Computed values

Formula & Symmetry & Functional & Volume [Å³/atom] & measured \\
\hline
ordered CdTe0.2Se0.8 & I-4 & r²SCAN+rVV10 & 30 & - \\
AcPd2Al5 & Immm & r2SCAN & 19 & - \\
Sr4HfO6 & R-3c & r2SCAN & 16 & - \\
La7Ta3W4O30 & P-1 & HSE06 & 13 & - \\
Tb2CBr2 & R-3m & r²SCAN+D4 & 24 & - \\
Sc6WO12 & R-3 & r²SCAN+rVV10 & 11 & volume = 11.64 Å³/atom (diffraction) \\
Ca2PbAlF9 & P-1 & r2SCAN & 13 & volume = 13.36 Å³/atom (diffraction) \\
Y5CuTe4 & I4/m & HSE06 & 28 & - \\